First-principles data

Crystal; Symmetry; Case; experimental value; Theory; Calculated direct band gap [eV]
Ge₂SnMgO₄; P4mm; -; -; GW (G0W0@PBE); 2.661
tetragonal barium titanium oxide; P4mm; biaxially strained by +3% in the (100) plane; unstrained BaTiO3 (tetragonal, P4mm): smallest direct gap = 3.13 eV (single crystal, 298 K, from k^2 extrapolation, optical absorption edge); GW (G0W0@LDA); 3.979
LiBeBi; P4/nmm; -; -; WC; 0.403
In₃GaP₄; Cm; biaxially strained by +0.75% in the (001) plane; In0.75Ga0.25P (P63mc): band gap = 1.6 eV (nanostructure, 10 K, photoluminescence assigned to band-to-band emission); PBE; 0.448